| Formula | Symmetry | Case | Theory | Remark | Result | measured |
|---|---|---|---|---|---|---|
| InNa$_{3}$ | I4/mmm | under an applied pressure of 6 GPa | PBEsol | - | ΔV/V$_{0}$ -21.25 % | - |
| AsBe$_{2}$K$_{2}$Sb | P$\bar{6}$m2 | - | PBE+D3(BJ) | - | direction-averaged hole mass m$_{h}$ (harmonic mean) 0.314 m_e | - |
| chalcopyrite silver indium diselenide | - | +2% (001) biaxial strain | r2SCAN | - | average volume per atom 28.3 A^3/atom | unstrained AgInSe2 (I-42d): volume = 27.27 Å³/atom (diffraction) |
| Al$_{3}$N$_{8}$Sc$_{3}$Y$_{2}$ | Cm | at the lattice parameters of Sc$_{3}$In$_{2}$Al$_{3}$N$_{8}$ | LDA | - | direction-averaged hole mass m$_{h}$ (harmonic mean) 0.460 m_e | - |
| CuPt-ordered InGaAs2 | R3m | - | PBEsol | without LO-TO splitting | highest phonon wavenumber at q = 0 (without LO–TO splitting) 246 1/cm | - |
| half-Heusler NiSbY | - | - | LDA | - | bulk elastic modulus 110 GPa | - |
| ordered Ta$_{0.5}$Nb$_{0.5}$C | R$\bar{3}$m | under uniaxial strain of -0.75% in the [1$\bar{1}$00] direction | PBEsol | - | density of electronic states g(E) within roughly 0.2 eV on either side of the Fermi level 0.334 states/eV per atom; mean carrier speed at the Fermi energy 7.552 10⁵ m/s; energy difference ΔE with respect to the unstrained lattice 0.991 meV/atom; uniaxial stress (tension positive) -3.784 GPa | - |
| K$_{3}$RbSeTe$_{4}$ | Imm2 | (001) biaxial strain, ε$_{∥}$ = -1.5%, ε$_{⊥}$ = 0 | PET-OMat-S (machine-learned potential) | - | energy difference ΔE with respect to the unstrained lattice 1.801 meV/atom; average in-plane normal stress (+ tensile, − compressive) -0.458 GPa | - |